Simulation summary

Hg2TeBr3 (space group P21/c) was studied in PBEsol+D3(BJ), where its computed widest gap near the Fermi level equals 1.825 eV and its computed gap between filled and empty levels equals 1.825 eV. Experimentally, it has a band gap of 2.03 eV (optical absorption edge).